| Crystal | Space group | Case | Theory | Remark | Atomic volume [Å³ per atom] | experiment |
|---|---|---|---|---|---|---|
| epsilon-HfH₂ | I4/mmm, No. 139 | - | DFT (LDA) | - | 8 | volume = 8.77 Å³/atom (diffraction) |
| Cr₂Ba₃TeO₉ | P6₃mc, No. 186 | - | PBE+U | - | 14 | - |
| WMn₃O₆ | R3, No. 146 | - | DFT-PBEsol | - | 11 | WMn3O6 (R-3): volume = 11.96 Å³/atom (diffraction) |
| PtCo₂Si₆ | Immm, No. 71 | - | DFT-PBEsol | - | 14 | - |
| Pb2CdS2Se | P3m1 | - | DFT-PBEsol | - | 24 | - |
| Ta₂O₅ | Pmmn, No. 59 | (010) in-plane biaxial strain of -1.5% | DFT-PBE | - | 14 | unstrained Ta2O5 (Pmmm): volume = 12.73 Å³/atom (diffraction) |
| rock salt SiC | Fm3̄m, No. 225 | - | PET-OMat-S (machine-learned potential) | - | 8 | SiC (R3m): volume = 10.36 Å³/atom (diffraction) |
| AlYIn₂N₄ | Cm, No. 8 | - | DFT-PBE | - | 15 | - |
| In | Fm3̄m, No. 225 | - | DFT-r2SCAN | - | 26 | In (I4/mmm): volume = 26.02 Å³/atom (diffraction) |
| AlGaNP | P3m1, No. 156 | - | DFT-PBE | - | 16 | - |
| spinel Co₂ZnS₄ | - | - | DFT-PBEsol | - | 15 | - |
| MoW | Cmmm, No. 65 | (001) in-plane biaxial strain of -4.5% | EAM (force field) | - | 15 | - |
| WMo₃S₈ | Imm2, No. 44 | (010) in-plane biaxial strain of -1% | GFN1-xTB (tight binding) | doubtful: it relaxed to a cell whose proportions differ from the given one's by over 8% | 17 | - |
| hexagonal BN | - | (0001) in-plane biaxial strain of +2% | rev-vdW-DF2 | - | 9 | unstrained BN (P63/mmc): volume = 9.04 Å³/atom (diffraction) |
| Cu₂MgO₄ | I4₁/a, No. 88 | - | WC | - | 10 | - |
| rock salt HfN | - | - | AM05 | - | 11 | volume = 11.53 Å³/atom (diffraction) |
| B20 CoSi | P213 | - | SevenNet-0 (machine-learned potential) | - | 11 | - |
| Ga₃In₂As₅ | R3m, No. 160 | (0001) in-plane biaxial strain of -1% | PET-OMat-S (machine-learned potential) | - | 26 | - |
| alpha-ZrSi | - | (001) in-plane biaxial strain of -0.8% | DFT-PBEsol | - | 17 | unstrained ZrSi (Pnma): volume = 17.41 Å³/atom (diffraction) |
| In₂Li | P3̄m1, No. 164 | - | DFT-PBEsol | - | 22 | - |
| zinc-blende CdTe | F-43m | at 4 GPa | Stillinger-Weber (force field) | - | 31 | CdTe (F-43m) at ambient pressure: volume = 34.01 Å³/atom (diffraction) |
| Cd₄S₃Se | C2/m, No. 12 | (001) in-plane biaxial strain of -1% | DFT-r2SCAN | - | 21 | - |
| ZnCdO₂ | P3m1, No. 156 | - | DFT-PBE | - | 14 | - |
| Co3NiSi8 | Pmmm | +2% uniaxial strain along [001] | GFN1-xTB (tight binding) | - | 14 | - |